Simulation summary

At the PBE level, C1 Hf2 Si1 (R-3m, rhombohedral) ((0001) plane strained biaxially by +1%) shows a lattice constant a of 3.329 Å, a lattice constant c of 19.74 Å, a density of 10.44 g/cm³, a mean distance to the nearest neighbour of 2.422 Å, a shortest distance from Si to its first shell of neighbours of 2.798 Å and a longest distance from Si to its first shell of neighbours of 2.798 Å.
According to WC, Co5 Nb1 Ta2 Ti2 (P4/mmm, tetragonal) (+3% biaxial strain parallel to (110), zero out-of-plane strain) has a density of states within about 0.2 eV of the Fermi level of 1.203 states/eV per atom.
At the PBE+U level, Ba2 O6 Ti1 Zr1 (P4mm, tetragonal) (input geometry with Cm symmetry) (remark: doubtful: it includes the strain energy of another functional's geometry) shows an energy relative to the P4mm structure of 0.02 meV/atom.
According to PBE+U, Ba2 In2 Mn1 O6 (I4/mmm, tetragonal) has a volume of 16 Å³ per atom.
According to HSE06, Au1 O2 Sc1 (P63/mmc, hexagonal) ((0001) plane strained biaxially by +1.5%) (remark: doubtful: the step to a band edge, which was taken from another method's bands, may not hold here) has a calculated band gap of 3.2 eV.
At the PBE0+D3(BJ)-ATM level, Hg1 Mg3 S1 Te3 (Pmm2, orthorhombic) (ε_[100] = +1%, uniaxial) shows a calculated band gap of 2.6 eV.
According to PET-OMAD-S (machine-learned potential), TiGeSi2O8 (P3m1) has a volume of 20 Å³ per atom.
According to LDA, WC-type ZrS (P-6m2) (remark: doubtful) has a density of states within about 0.2 eV of the Fermi level of 0.130 states/eV per atom.
According to PBEsol, ordered Hf0.5Ti0.5O2 (P4/nbm, tetragonal) ((001) plane strained biaxially by -1.6%) has a strain normal to the (001) plane of 0.914 %.
At the PBEsol level, Mo1 Nb2 O8 V1 (Pm, monoclinic) (ε_[100] = -1%, uniaxial) shows a volume of 11 Å³ per atom.
At the PET-MAD-S 1.6 (machine-learned potential) level, ordered Ga0.5Al0.5N (R3m, rhombohedral) ((11-20) plane strained biaxially by +1%) shows a lowest optical phonon at the zone centre (negative if imaginary) of 186.6 cm⁻¹.
According to PBEsol, Cl6 Cs1 K1 Sn2 (P4/mmm, tetragonal) has an electron effective mass of 0.13 electron masses.
According to RPBE, Hf1 Nb1 Si4 Ti2 (Pmmm, orthorhombic) has a density of states within about 0.2 eV of the Fermi level of 0.565 states/eV per atom.
According to LDA, Al1 Na1 S2 (I41/amd, tetragonal) has a volume of 17 Å³ per atom.
According to rigid-ion Morse (force field), ordered Si0.5Ge0.5O2 (I41md, tetragonal) has a volume of 9 Å³ per atom.
According to PET-MAD-S 1.6 (machine-learned potential), Ca2 Ga3 Pb3 (P-4m2, tetragonal) has a formation energy of -0.3 eV per atom.
In experiments on unstrained WO3 (P21/c), the electron mass is 0.9 m_e (298 K, approximate value). According to PBE, monoclinic tungstic oxide (P21/c, monoclinic) ((001) plane strained biaxially by +1.6%) has an electron effective mass of 0.70 electron masses.
At the PBEsol level, Ba1 O9 Sn3 Sr2 (P4/mmm, tetragonal) ((001) plane strained biaxially by -0.8%) shows a lattice constant a of 4.052 Å, a lattice constant c of 12.30 Å, a density of 6.681 g/cm³, a mean distance to the nearest neighbour of 2.197 Å, a shortest distance from Sr to its first shell of neighbours of 2.855 Å and a longest distance from Sr to its first shell of neighbours of 2.866 Å.
At the PBEsol level, Hf1 N4 Nb2 Ti1 (P2/m, monoclinic) ((001) plane strained biaxially by +1.5%) shows a volume of 11 Å³ per atom.
Experiment gives BaPbO3 (C2/m) a volume of 15.47 Å³/atom (diffraction). According to WC, cubic perovskite barium plumbate has a volume of 16 Å³ per atom.
According to LDA, Co3Ni2Si10 (C2/m) (remark: without LO-TO splitting) has a highest zone-center phonon of 419 cm⁻¹.
At the PBEsol level, Hf1 Nb1 Si8 Ti2 (Amm2, orthorhombic) shows a volume of 15 Å³ per atom.
In the lab, WSe2 (2H (Bernal-stacked) bilayer, P63/mmc) shows a hole mass of 0.38 m_e (few layers, 2 layers, scanning SET compressibility). At the GFN1-xTB (tight binding) level, 2H-tungsten diselenide ((0001) plane strained biaxially by -1%) shows a hole mass (harmonic mean over directions) of 0.844 m_e, an energy relative to the unstrained cell of 2.406 meV/atom and a mean in-plane stress, positive in tension of -2.102 GPa.
According to SevenNet-l3i5 (machine-learned potential), CdZnO2 (P-4m2) (remark: without LO-TO splitting) has a highest zone-center phonon of 480 cm⁻¹.